Calculated properties

crystal & symmetry & system & theory & average volume per atom [Å³ per atom] & measured \\
\hline
tetragonal ScPtNiIn & I$\bar{4}$m2 & - & MACE-MPA-0 (machine-learned potential) & 16.9 & - \\
BaPdCdGa & R3m & -2% uniaxial strain along [0001] & optB86b-vdW & 25.8 & - \\
Li5Cu & P4/mmm & - & PBEsol & 16.9 & - \\
wurtzite CdTe & - & - & PBEsol & 34.2 & CdTe (F-43m): volume 34.01 Å³/atom (diffraction) \\
rhombohedral ZrSe$_2$ & R$\bar{3}$m & +1.5% biaxial strain in the (0001) plane & optB88-vdW & 27.1 & - \\
Pb3Si2 & R-3m & - & r2SCAN & 32.2 & - \\
tetragonal Y$_4$AgZn & P4/mmm & - & WC & 25.3 & - \\
orthorhombic GeSi$_2$ & Imma & at 2 GPa & r2SCAN & 20.5 & - \\
L12 Ni3Mn & Pm-3m & - & r2SCAN & 11.2 & volume 11.60 Å³/atom (diffraction) \\
monoclinic InGa$_3$P$_3$As & Cm & - & GFN1-xTB (tight binding) & 23.3 & - \\
triclinic Cd$_2$SiSeS$_3$ & P1 & - & r2SCAN & 24.1 & - \\
beta-Bi$_2$Ti$_4$O$_{11}$ & - & - & LDA & 11.8 & volume 12.24 Å³/atom (diffraction) \\
trigonal Nb$_3$C$_2$ & P$\bar{3}$m1 & - & PBEsol & 12.8 & - \\
Sr2BiSbO6 & R-3 & at 2 GPa & PBEsol & 14.5 & - \\
LiBiS2 & R-3m & +0.75% biaxial strain in the (0001) plane & SevenNet-0 (machine-learned potential) & 22.0 & - \\
rhombohedral AuAlS$_2$ & R$\bar{3}$m & - & PET-OMAD-S (machine-learned potential) & 19.0 & - \\
hexagonal BaMgCu & P$\bar{6}$m2 & - & r2SCAN & 31.0 & - \\
Ga2 Mg1 S1 Se1 Te2 & P1 & - & r2SCAN+rVV10 & 27.6 & - \\
orthorhombic Sm$_2$Ag$_2$ZnHgGa$_4$ & C222 & - & PBEsol & 20.0 & - \\
orthorhombic BaCaCu$_4$Si$_4$ & Cmmm & - & rMS-RPBEl & 17.6 & - \\
orthorhombic CaLaIrNi & Amm2 & - & LDA & 21.2 & - \\
tetragonal BeCuSn$_2$As$_4$ & I$\bar{4}$2m & - & r2SCAN & 23.0 & - \\
tetragonal AuLiCuPSe$_4$ & I$\bar{4}$ & +1% uniaxial strain along [001] & SCAN0 & 21.8 & - \\
orthorhombic In$_4$AlP$_4$As & Imm2 & - & HSE06 & 25.1 & - \\
WZnAl2 & Fmmm & - & r2SCAN & 14.6 & - \\
1T-HfS$_2$ & - & +1.5% biaxial strain in the (0001) plane & r2SCAN+D3(BJ) & 22.7 & - \\
tetragonal Si$_7$C & P$\bar{4}$m2 & -0.5% biaxial strain in the (001) plane & PBEsol & 17.1 & - \\
Ti3As4 & I-43d & - & PBEsol & 16.3 & - \\
tetragonal Cs$_2$ZnSnTe$_4$ & I$\bar{4}$2m & - & PET-OMat-S (machine-learned potential) & 40.6 & - \\
tetragonal Zr$_6$WPt & I4/mmm & -0.8% uniaxial strain along [110] & r2SCAN & 20.7 & - \\
SnSi4Ge5 & Imm2 & - & r2SCAN+SOC & 22.6 & - \\
trigonal Ga$_4$Al$_2$PSb$_5$ & P3m1 & - & SCAN & 27.5 & - \\